Experiment gives ScSi (Cmcm) a band gap of 0 eV (metallic, no gap). At the r2SCAN meta-GGA level, CrB-type ScSi (Cmcm) shows a calculated electronic band gap of 0.00 eV.
At the HSE06 hybrid DFT level, triclinic Pb3K2O4 (P1) shows a calculated electronic band gap of 2.24 eV.
At the HSE06 hybrid DFT level, orthorhombic VNbO2F6 (Amm2) shows a calculated electronic band gap of 3.88 eV.
According to HSE06 hybrid DFT, Zn2Ge3As2Te (P-4m2) has a calculated electronic band gap of 0.23 eV.
At the HSE06+D3 level, monoclinic Mn16O48AtCl15 (Pm) shows a calculated electronic band gap of 1.74 eV.
According to r²SCAN+rVV10, triclinic Ir6PtSb6Te4S6 (P1) has a calculated electronic band gap of 0.58 eV.
At the r2SCAN meta-GGA level, tetragonal AlW2Si3 (P4mm) shows a calculated electronic band gap of 0.00 eV.
At the HSE06 hybrid DFT level, trigonal Sc2CI2 (P-3c1) shows a calculated electronic band gap of 0.81 eV.
At the HSE06 hybrid DFT level, tetragonal Hf5Te4 (I4/m) shows a calculated electronic band gap of 0.00 eV.
At the DD-r²SCANH with spin-orbit coupling level, cubic Ca3SrO4 (Pm-3m) shows a calculated electronic band gap of 6.38 eV.
At the r2SCAN meta-GGA level, monoclinic Pd6B (C2) shows a calculated electronic band gap of 0.00 eV.
At the GW (G0W0 from r²SCAN) level, HfTa2O3(PO4)2F2 (P21) (start: r²SCAN) shows a calculated electronic band gap of 5.14 eV.
According to HSE06 hybrid DFT, monoclinic RbSbOF4 (P21/m) has a calculated electronic band gap of 5.68 eV.
At the r²SCAN+rVV10 level, tetragonal Zr5AsSe4 (I4/mmm) shows a calculated electronic band gap of 0.00 eV.
At the r2SCAN meta-GGA level, tetragonal AlInNa2Se4 (I-42m) shows a calculated electronic band gap of 2.30 eV.
At the an optimally tuned hybrid with spin-orbit coupling level, W3TeS5 (Pm) shows a calculated electronic band gap of 1.19 eV.
At the HSE06 hybrid DFT level, monoclinic K2SbOF5 (C2/m) shows a calculated electronic band gap of 5.14 eV.
At the HSE06 hybrid DFT level, orthorhombic VRhO4 (Cmcm) shows a calculated electronic band gap of 2.17 eV.
According to HSE06 hybrid DFT, monoclinic ScSbO4 (P2/c) has a calculated electronic band gap of 4.04 eV.
As measured, La2MoO6 (I41/acd) has an optical gap of 3.65 eV (at an unstated temperature, by reflection spectroscopy, on a powder). At the HSE06 hybrid DFT level, La2MoO6 (I41/acd) shows a calculated electronic band gap of 4.00 eV.
In the lab, Ag3AsS3 (R3c) shows a band gap of 2.0 eV (approximate). At the DD-r²SCANH with spin-orbit coupling level, rhombohedral Ag3AsS3 (R3c) shows a calculated electronic band gap of 1.92 eV.
According to HSE06 hybrid DFT, orthorhombic AlB12C6N10 (Amm2) has a calculated electronic band gap of 1.76 eV.
At the HSE06 hybrid DFT level, orthorhombic TiMg2O4 (Imma) shows a calculated electronic band gap of 5.22 eV.
At the HSE06 hybrid DFT level, rhombohedral MgLiRb3Cl6 (R-3c) shows a calculated electronic band gap of 6.58 eV.
At the HSE06 hybrid DFT level, rhombohedral MgSi2C2 (R-3m) shows a calculated electronic band gap of 0.87 eV.
According to HSEsol, orthorhombic CdAgBa3S3F3 (C222) has a calculated electronic band gap of 3.05 eV.
At the r²SCAN+rVV10 level, Li4CdGe2TeSe6 (Cc) shows a calculated electronic band gap of 2.18 eV.
Measurements on Zn3N2 (Ia-3) find an optical gap of 1.28 eV (film, optical transmission). According to HSE06 hybrid DFT, rhombohedral Zn3N2 (R-3m) has a calculated electronic band gap of 0.28 eV.
According to r2SCAN meta-GGA, cubic In2SiO4 (Fd-3m) has a calculated electronic band gap of 0.78 eV.
According to GW (G0W0 from r²SCAN), Sc2CF2 (P-3m1) has a calculated electronic band gap of 2.15 eV.
According to HSE06 hybrid DFT, NaLiTiCl6 (R-3) has a calculated electronic band gap of 3.72 eV.
According to r2SCAN meta-GGA, NH4CuF3 (I4/mcm) has a calculated electronic band gap of 0.00 eV.